1. Cr16AuBi3Ag3NaO56 (I4): G0W0 with spin-orbit coupling computed bandgap energy 2.4 eV
2. PtFeP6 (P2/c): HSE computed bandgap energy 0.6 eV
3. AlZnON (Pca2_1): r²SCAN computed bandgap energy 2.7 eV
4. In2LiK5NHS5 (P-1): HSE computed bandgap energy 3.3 eV
5. Be8Mg7TlS16 (P-4): r2SCANh computed bandgap energy 1.3 eV
6. CuCrO2 (R-3m): HSE computed bandgap energy 3.3 eV [experiment: band gap 3.2 eV]
7. Bi2Hf4P3 (P6_3/mmc): r2SCAN+D4 computed bandgap energy 0.0 eV
8. arsenic selenide (C2/m): r2SCAN+rVV10 computed bandgap energy 0.7 eV [experiment: As2Se3 (amorphous): optical gap 1.76 eV (300 K, liquid quenched)]
9. Zn12Cd11BO23N (R3): B3LYP computed bandgap energy 1.7 eV
10. Cs3VMo2S6O24 (P-3): PBE0 computed bandgap energy 3.0 eV
11. AlSc2Cu3O6 (C2/m): r²SCAN computed bandgap energy 2.4 eV
12. Zn2Sn3Ta2O13 (P21/c): DD-r2SCANH with r2SCAN's spin-orbit coupling computed bandgap energy 4.0 eV
13. NbTaLaCsO7 (Cm): r²SCAN computed bandgap energy 2.5 eV
14. orthorhombic caesium molybdate: HSE computed bandgap energy 6.2 eV
15. β-zinc pyrovanadate (C2/m): r2SCANh computed bandgap energy 3.4 eV
16. barium aluminate (R-3m): HSE computed bandgap energy 5.3 eV [experiment: BaAl2O4 (P63): optical gap 6.5 eV (roughly, at 10 K, by ultraviolet excitation spectroscopy, on a powder)]
17. Zn15Mg16BaTe32 (I-42m): HSEsol computed bandgap energy 2.4 eV
18. VTaZn2La4O12 (P-1): HSE computed bandgap energy 3.1 eV
19. WZn4N4Te (I-4): r²SCAN computed bandgap energy 2.1 eV
20. Hf5Ir2Cu3AlSn4 (Cmc21): HSE computed bandgap energy 0.0 eV
21. Mg3Ge2Se2 (R-3m): r2SCAN+rVV10 computed bandgap energy 0.0 eV
22. HfNa8Ge4Se12 (P2): HSE computed bandgap energy 2.4 eV
23. zircon-type ScAsO4 (I41/amd): QSGW computed bandgap energy 8.3 eV
24. Ir3Os3Re (Pbcm): r²SCAN computed bandgap energy 0.0 eV